compound	symmetry	system	experiment	theory	remark	result
cubic bismuth(III) chloride	Pm-3m	-	-	DFT-PBEsol	doubtful: the k-mesh, or the interpolation on it, may be too coarse	direction-averaged optical dielectric constant 5.076; direction-averaged n(0) 2.253
cubic Al4Sb3As	P-43m	-	-	DFT-PBE	doubtful	direction-averaged optical dielectric constant 11.80
zincblende aluminium nitride	-	-	electronic permittivity 4.2 (zinc blende); AlN (P63mc): refractive index 2.15 (infrared)	DFT-PBEsol	-	direction-averaged optical dielectric constant 4.652; direction-averaged n(0) 2.157; birefringence n∥ − n⊥ relative to the optic axis 0.000
beta-silver monoiodide	P63mc	-	electronic permittivity 4.2 (β (wurtzite)), refractive index 2.21 (iodargyrite, at 589 nm)	DFT-PBEsol	doubtful	direction-averaged optical dielectric constant 5.455; direction-averaged n(0) 2.336
rhombohedral SrPbCl4	R-3m	-	-	DFT-PBEsol	-	direction-averaged optical dielectric constant 3.751; direction-averaged n(0) 1.937; birefringence n∥ − n⊥ relative to the optic axis -0.015
alpha-caesium chloride	-	(001) plane strained biaxially by +0.75%	unstrained CsCl (Pm-3m): electronic permittivity 2.6 (table mostly at 300 K), refractive index 1.642 (at 589 nm, coordination number 8)	DFT-PBEsol	-	direction-averaged optical dielectric constant 2.951; direction-averaged n(0) 1.718; birefringence n∥ − n⊥ relative to the optic axis -0.002
stishovite (SiO2)	P42/mnm	-	SiO2 (amorphous): electronic permittivity 2.15 (high-frequency dielectric constant)	DFT (LDA)	-	direction-averaged optical dielectric constant 3.471
orthorhombic HfTi3O8	Immm	-	-	DFT-PBEsol	-	direction-averaged optical dielectric constant 7.037; direction-averaged n(0) 2.653
trigonal SnSiC2	P3m1	-	-	DFT-PBE	-	direction-averaged optical dielectric constant 8.111; direction-averaged n(0) 2.848; birefringence n∥ − n⊥ relative to the optic axis 0.148
orthorhombic titanium orthosilicate	Cmmm	in the SnSiO4 lattice	-	DFT-PBEsol	doubtful	direction-averaged optical dielectric constant 6.016; direction-averaged n(0) 2.453
rhombohedral InGa3AlP5	R3m	(0001) plane strained biaxially by +2.25%	-	DFT-PBEsol	doubtful	direction-averaged optical dielectric constant 10.56; direction-averaged n(0) 3.250
InAl3N4	P3m1	at 15 GPa	-	PBE+D3(BJ)	-	direction-averaged optical dielectric constant 5.074; direction-averaged n(0) 2.252
CeOS	F-43m	-	-	DFT-PBE	doubtful	direction-averaged optical dielectric constant 12.14; direction-averaged n(0) 3.484
orthorhombic RbYOSe	Pmm2	-	-	DFT-PBEsol	doubtful	direction-averaged optical dielectric constant 3.960
orthorhombic ScGaN2	Pmmn	in the ScInN2 lattice	-	DFT-PBE	doubtful	direction-averaged optical dielectric constant 10.71; direction-averaged n(0) 3.273
cubic perovskite strontium titanium trioxide	-	under 6 GPa	SrTiO3 (Pm-3m) at ambient pressure: electronic permittivity 5.8 (powder, infrared reflectivity fit)	DFT-PBEsol	-	direction-averaged optical dielectric constant 6.329
trigonal Cd2ZnS2Se	P3m1	uniaxial [11-20] strain of +3.6%, laterally clamped	-	DFT-PBE	doubtful	direction-averaged optical dielectric constant 6.862; direction-averaged n(0) 2.619
hexagonal Ca2H3PO6	P-62m	-	-	DFT-PBEsol	doubtful	direction-averaged optical dielectric constant 3.430; direction-averaged n(0) 1.852
layered lithium cobalt dioxide	R-3m	(0001) in-plane biaxial strain of +3%, no out-of-plane cell relaxation	-	DFT-PBE	doubtful	direction-averaged optical dielectric constant 8.992; direction-averaged n(0) 2.999
pyrite-type magnesium ditelluride	Pa-3	(111) plane strained biaxially by +1.5%	-	DFT-PBEsol	doubtful	direction-averaged optical dielectric constant 10.90; direction-averaged n(0) 3.302
wurtzite boron nitride	-	uniaxial strain ε = +2% along [0001]	unstrained BN (cubic): electronic permittivity 4.5 (polycrystal, 298 K, hot-pressed compact of crystallites, infrared reflectivity oscillator analysis)	DFT-PBE	-	direction-averaged optical dielectric constant 4.577
orthorhombic CdZn2S2Se	Imm2	-	-	DFT-PBEsol	doubtful	direction-averaged optical dielectric constant 6.703; direction-averaged n(0) 2.589
hexagonal WMoTe4	P-6m2	-	-	r2SCAN+D3(BJ)-ATM	doubtful	direction-averaged optical dielectric constant 14.84; direction-averaged n(0) 3.852
B3NP2	Imm2	+1% biaxial strain in the (100) plane	-	DFT-PBEsol	doubtful	direction-averaged optical dielectric constant 8.666; direction-averaged n(0) 2.944
ZnTe	F-43m	+1.5% biaxial strain in the (110) plane	unstrained ZnTe (zincblende, F-43m): electronic permittivity 7.3	DFT-PBEsol	doubtful	direction-averaged optical dielectric constant 9.159
cubic Na3NbSe4	I-43m	-	-	DFT-PBEsol	doubtful	direction-averaged optical dielectric constant 6.339; direction-averaged n(0) 2.518
orthorhombic SnGe2N4	Imma	-	-	DFT-PBEsol	doubtful	direction-averaged optical dielectric constant 7.550; direction-averaged n(0) 2.748
monoclinic diantimony trisulfide	C2/m	(001) in-plane biaxial strain of +3%, no out-of-plane cell relaxation	unstrained Sb2S3 (Pnma): electronic permittivity 7.2 (in the basal plane, 320 K, infrared reflectance); unstrained Sb2S3 (amorphous): refractive index 2.943 (at 800 nm, ellipsometry)	PBE+D3(BJ)	doubtful	direction-averaged optical dielectric constant 12.07; direction-averaged n(0) 3.475
rhombohedral PbZnSSe	R3m	-	-	DFT (LDA)	-	direction-averaged optical dielectric constant 9.310; direction-averaged n(0) 3.051
rhombohedral KLiTa2O6	R3	(0001) in-plane biaxial strain of +1.5%, no out-of-plane cell relaxation	-	DFT-PBEsol	-	direction-averaged optical dielectric constant 5.003; direction-averaged n(0) 2.237; birefringence n∥ − n⊥ relative to the optic axis -0.064
YAlO3	R-3c	-	YAlO3 (Pnma): refractive index 1.95 (single crystal, at 370 nm, Ce-activated), size of the birefringence 0.017 (single crystal, at 589 nm); YAlO3 (orthorhombic distorted perovskite (Pbnm), Pnma): electronic permittivity 3.677 (single crystal, along a, 300 K, spectroscopic ellipsometry)	DFT-PBEsol	-	direction-averaged optical dielectric constant 4.278; direction-averaged n(0) 2.068; birefringence n∥ − n⊥ relative to the optic axis -0.046
InAlPAs	P3m1	+1% biaxial strain in the (0001) plane	-	DFT-PBEsol	doubtful	direction-averaged optical dielectric constant 10.29